Computed values

1. magnesium calcium oxide (MgCaO2) (space group P3m1): PBEsol electron effective mass 0.47 electron masses
2. indium antimonide (InSb) (space group Cmcm): r2SCAN volume 29 Å³ per atom; vs experiment: InSb (F-43m): volume = 33.98 Å³/atom (diffraction)
3. α-Hf: r2SCAN (remark: without LO-TO splitting) highest zone-center phonon 93 cm⁻¹
4. B1 LiCl: r2SCAN melting point 839.8 K; vs experiment: melting point = 883 K (α)
5. hafnium cobalt nickel silicide (Hf6CoNi3Si6) (space group Cm), -1.5% (001) biaxial strain: PBEsol calculated band gap 0.0 eV
6. 4H-SiC, external pressure of 4 GPa: PBEsol lattice constant a 3.060 Å, lattice constant c 10.02 Å, density 3.280 g/cm³, mean distance to the nearest neighbour 1.873 Å, shortest distance from C to its first shell of neighbours 1.872 Å, longest distance from C to its first shell of neighbours 1.883 Å; vs experiment: SiC (4-layer polytype, P63mc) at ambient pressure: density = 3.21 g/cm³ (ceramic, sintered, mixed 4H/6H, powder with 0.6 wt% O); SiC (4H, P63mc) at ambient pressure: a = 3.07, c = 10.1 Å (300 K)
7. barium calcium hafnium oxide (BaCaHf2O6) (space group P4/mmm): SevenNet-l3i5 (machine-learned potential) lowest optical phonon at the zone centre (negative if imaginary) -122.9 cm⁻¹
8. CoAl (space group P213): r2SCAN volume 12 Å³ per atom
9. tungsten vanadium nitride (WV6N7) (space group R-3): PET-OMat-S (machine-learned potential) elastic constant C44 111.7 GPa, Poisson's ratio (Hill average) 0.337, longitudinal speed of sound in a polycrystal 7.330 km/s, transverse speed of sound in a polycrystal 3.638 km/s, elastic Debye temperature 584.0 K
10. CuSiP2 (space group I-42d), -1.2% (001) biaxial strain: LDA density of states within about 0.2 eV of the Fermi level 0.545 states/eV per atom
11. BaAlGaO3Cl2 (space group P-62c): SevenNet-0 (machine-learned potential) formation energy -2.3 eV per atom
12. ordered Hf0.25Zr0.75N (space group C2/m), uniaxial strain ε = +1.6% along [010]: r2SCAN longest distance from Zr to its first shell of neighbours 2.332 Å, mean transverse strain -0.432 %